Computed values

Calculations on HfZr2SiO8 in C222 with DFT (PBEsol) yield an atomic volume of 12.6 Å³ per atom. Calculations on matlockite-type BaFBr with DFT (PBEsol) yield an atomic volume of 24.4 Å³ per atom. When it is measured, the volume is 25.20 Å³/atom (diffraction). With PET-OMAD-S (machine-learned potential), we obtain for ordered W0.75Mo0.25O3 in Pmm2 an atomic volume of 13.9 Å³ per atom. Calculations on KTaO3 in Pm-3m with DFT (PBEsol) yield an atomic volume of 12.7 Å³ per atom. As measured, it has a volume of 12.69 Å³/atom (298 K, diffraction). Calculations on In in C2/m with r2SCAN meta-GGA yield an atomic volume of 27.0 Å³ per atom. As measured, In (I4/mmm) has a volume of 26.14 Å³/atom (diffraction). Calculations on LuYSn6 in P4/mmm with r2SCAN meta-GGA yield an atomic volume of 25.5 Å³ per atom. With DFT (PBE), we obtain for CoCuSi2 in Pmn21 an atomic volume of 12.5 Å³ per atom. Calculations on ordered In0.75Al0.25P0.5Sb0.5 in R3m (+1% uniaxial strain parallel to [11-20]) with DFT (PBEsol) yield an atomic volume of 28.6 Å³ per atom. Calculations on CoFe in R-3m (started as R-3m) with EAM (force field) yield an atomic volume of 11.4 Å³ per atom. Experimentally, CoFe (Pm-3m) has a volume of 11.66 Å³/atom (diffraction). Calculations on Ti4VCN4 in Immm ((001) plane strained biaxially by -1%) with DFT (PBEsol) yield an atomic volume of 9.1 Å³ per atom. With PET-OMAD-S (machine-learned potential), we obtain for Cs2TlSbBr6 in Fm-3m an atomic volume of 39.7 Å³ per atom. Calculations on Cu2ZrP2 in P-3m1 with DFT-LDA yield an atomic volume of 14.7 Å³ per atom. With DFT (PBE), we obtain for SnSi3O8 in R3m (at 1.5 GPa) an atomic volume of 19.6 Å³ per atom. With DFT (PBE), we obtain for Ta6C2N in P312 an atomic volume of 13.8 Å³ per atom. Calculations on LaCo4Si12 in Im-3 with DFT (PBE) yield an atomic volume of 15.7 Å³ per atom. Calculations on Pb2Bi2Te5 in P-3m1 with r2SCAN+rVV10 yield an atomic volume of 35.2 Å³ per atom.